1. Mg3SbN (Pm-3m): hybrid DFT (HSE06) formation energy -0.69 eV/atom
2. 6H-perovskite Ba3CoSb2O9: r²SCAN+U largest atomic moment 2.63 μB, magnetisation 0.00 T, lead of parallel spins over the best other order -8 meV per magnetic atom; vs expt.: ordered moment = 1.35 μB (6-layer polytype, for Co, 2.3 K, powder neutron diffraction), saturation moment per atom = 0.1293 μB (single crystal, in a saturating field, along c, 1.3 K, pulsed-field magnetization above the 32.8 T saturation field)